DFT results

| Crystal | Space group | Case | observed | Method | Cell volume per atom [A^3/atom] |
|---|---|---|---|---|---|
| YAgCs2Br6 | P4/mmm, tetragonal | P4/mmm atomic arrangement with 33% mixed pairs | - | DFT-PBEsol | 35.4 |
| barium cadmium tantalate | P-3m1, trigonal | - | - | DFT-PBE | 15.0 |
| PdSe | P42/m | +1.5% biaxial strain in the (001) plane | unstrained PdSe (P42/mbc): volume = 19.50 Å³/atom (153 K, diffraction) | PET-OMAD-S (machine-learned potential) | 19.7 |
| Al2CuNi | P4/mmm, tetragonal | - | - | DFT-PBE | 12.7 |
| VNbO5 | Cm, monoclinic | (001) in-plane biaxial strain of +1.6% | - | PET-OMat-S (machine-learned potential) | 14.0 |
| MoTaS2Se2 | P-6m2, hexagonal | (0001) in-plane biaxial strain of -2.4% | - | PBE+D3(BJ) | 18.5 |
| SnSc2BaO6 | R32, rhombohedral | - | - | MACE-MPA-0+D3(BJ) (machine-learned potential) | 13.7 |
| Al3GaN4 | Pm, monoclinic | (010) in-plane biaxial strain of -1% | - | DFT-r2SCAN | 10.5 |